Simulation summary

formula & space group & case & functional & result & experiment \\
\hline
MgHfPtZn & F-43m, No. 216 & (001) biaxial strain, ε = -0.75% & MACE-MPA-0 (machine-learned potential) & lowest zone-center optical phonon frequency (negative if imaginary) 90.02 cm⁻¹ & - \\
YIn4N5 & I-4m2 & - & PET-OMat-S (machine-learned potential) & lowest zone-center optical phonon frequency (negative if imaginary) 69.08 cm⁻¹ & - \\
BaSr3Li4Sb4 & C2/m, No. 12 & - & r2SCAN & lowest zone-center optical phonon frequency (negative if imaginary) 63.75 cm⁻¹ & - \\
I8BrCl3 & P1, No. 1 & (100) biaxial strain, ε = -0.75% & HSE06+D3(BJ) & lowest zone-center optical phonon frequency (negative if imaginary) 14.42 cm⁻¹ & - \\
ZrS3 & P21/m & - & r2SCAN+D3(BJ) & lowest zone-center optical phonon frequency (negative if imaginary) 83.36 cm⁻¹ & - \\
Sn3Ge5 & Cm, No. 8 & (001) biaxial strain, ε = +3% & MACE-MPA-0 (machine-learned potential) & lowest zone-center optical phonon frequency (negative if imaginary) 46.18 cm⁻¹ & - \\
Mg2Sc2Ni & I4/mmm, No. 139 & (001) biaxial strain, ε = -2% & HSE06 & lowest zone-center optical phonon frequency (negative if imaginary) 116.2 cm⁻¹ & - \\
V5Mo & P-3m1, No. 164 & (0001) biaxial strain, ε = +2.4% & r2SCAN & lowest zone-center optical phonon frequency (negative if imaginary) 156.8 cm⁻¹ & - \\
Ta2Ga & P63/mmc, No. 194 & - & PBEsol & lowest zone-center optical phonon frequency (negative if imaginary) -35.82 cm⁻¹ & - \\
As4SeS & P-1 & - & r2SCAN+rVV10 & lowest zone-center optical phonon frequency (negative if imaginary) 42.04 cm⁻¹ & - \\
TaAu2Cu & P4mm, No. 99 & - & EAM (force field) & lowest zone-center optical phonon frequency (negative if imaginary) 58.27 cm⁻¹ & - \\
K4AuCl3 & Pm-3m, No. 221 & - & PET-MAD-S 1.6 (machine-learned potential) & lowest zone-center optical phonon frequency (negative if imaginary) 40.37 cm⁻¹ & - \\
Y2BiO2 & I4/mmm, No. 139 & under uniaxial strain of +4.5% in the [100] direction, other dimensions fixed & PET-OMat-S (machine-learned potential) & lowest zone-center optical phonon frequency (negative if imaginary) 49.59 cm⁻¹ & - \\
Ti2TaWN4 & I4/mmm, No. 139 & - & MACE-MPA-0 (machine-learned potential) & lowest zone-center optical phonon frequency (negative if imaginary) -118.0 cm⁻¹ & - \\
Ti2SnSSe5 & P3m1, No. 156 & - & r2SCAN+D3(BJ) & lowest zone-center optical phonon frequency (negative if imaginary) 19.37 cm⁻¹ & - \\
HfNbCr4 & F-43m, No. 216 & (110) biaxial strain, ε = +3% & PBEsol & lowest zone-center optical phonon frequency (negative if imaginary) 161.2 cm⁻¹ & - \\
NaYOsH6 & F-43m, No. 216 & under 8 GPa & PET-OMat-S (machine-learned potential) & lowest zone-center optical phonon frequency (negative if imaginary) 168.6 cm⁻¹ & - \\
NiAs-type BaO & P63/mmc, No. 194 & uniaxially strained by +1.2% along [1-100] & PBEsol & lowest zone-center optical phonon frequency (negative if imaginary) 81.00 cm⁻¹; one-third of the trace of the high-frequency dielectric tensor 4.657; polarization-averaged long-wavelength refractive index 2.158 & unstrained BaO (Fm-3m): electronic permittivity 3.83, refractive index 1.98 (at 589.3 nm, 293 K) \\
Rb4KH5 & R-3m & - & BEEF-vdW & lowest zone-center optical phonon frequency (negative if imaginary) 32.56 cm⁻¹ & - \\
Sr2CdBr6 & P-31m & at 1.5 GPa & PET-OMat-S+D3(BJ) (machine-learned potential) & lowest zone-center optical phonon frequency (negative if imaginary) -28.33 cm⁻¹ & - \\
InGa3AlP5 & Imm2, No. 44 & - & r2SCAN & lowest zone-center optical phonon frequency (negative if imaginary) 66.31 cm⁻¹; direction-averaged lattice contribution to the thermal conductivity at 300 K 35.06 W/m·K; average lattice thermal conductivity of the isotopically pure crystal at 300 K 36.16 W/m·K & - \\
CaMgAu2In2 & P-3m1, No. 164 & - & PBEsol & lowest zone-center optical phonon frequency (negative if imaginary) 43.75 cm⁻¹ & - \\
In3GaSe2S2 & R3m, No. 160 & under 1.5 GPa & HSE06+D3(BJ) & lowest zone-center optical phonon frequency (negative if imaginary) 29.12 cm⁻¹ & - \\
Cu2Ga2Ge & P-3m1, No. 164 & - & MACE-MPA-0 (machine-learned potential) & lowest zone-center optical phonon frequency (negative if imaginary) 50.62 cm⁻¹ & - \\
NiSe6Br2 & P-1, No. 2 & - & rVV10 & lowest zone-center optical phonon frequency (negative if imaginary) 48.65 cm⁻¹ & - \\
wurtzite BN & - & sheared by +2.25% between the [1-100] and [11-20] axes & PBEsol & lowest zone-center optical phonon frequency (negative if imaginary) 467.4 cm⁻¹; one-third of the trace of the high-frequency dielectric tensor 4.648; polarization-averaged long-wavelength refractive index 2.156 & unstrained BN (cubic): electronic permittivity 4.5 (polycrystal, 298 K, hot-pressed compact of crystallites, infrared reflectivity oscillator analysis); unstrained BN (zincblende, F-43m): refractive index 2.1 (300 K) \\
Ga3AlPSb3 & Cm, No. 8 & +2% (010) biaxial strain, out-of-plane dimension fixed & PET-OMat-S (machine-learned potential) & lowest zone-center optical phonon frequency (negative if imaginary) 48.51 cm⁻¹ & - \\
Cu3PS4 & P-43m, No. 215 & - & BLYP & lowest zone-center optical phonon frequency (negative if imaginary) 69.02 cm⁻¹ & - \\
AgAlTe2 & P3m1, No. 156 & - & PBEsol & lowest zone-center optical phonon frequency (negative if imaginary) 56.35 cm⁻¹ & - \\
BeZnSe2 & P3m1 & -3% uniaxial strain along [0001] & PBEsol & lowest zone-center optical phonon frequency (negative if imaginary) 68.64 cm⁻¹; direction-averaged lattice contribution to the thermal conductivity at 300 K 23.00 W/m·K; κL (⊥ c, 300 K) 25.38 W/m·K; phonon thermal conductivity along the c-axis at 300 K 18.24 W/m·K; average lattice thermal conductivity of the isotopically pure crystal at 300 K 25.27 W/m·K & - \\
SnS2 & Ibam, No. 72 & - & PET-OMAD-S+D3(BJ) (machine-learned potential) & lowest zone-center optical phonon frequency (negative if imaginary) 56.30 cm⁻¹ & - \\
SrCdAsI & R-3m, No. 166 & (0001) biaxial strain, ε = -2% & HSE06+D3(BJ) & lowest zone-center optical phonon frequency (negative if imaginary) 32.77 cm⁻¹ & - \\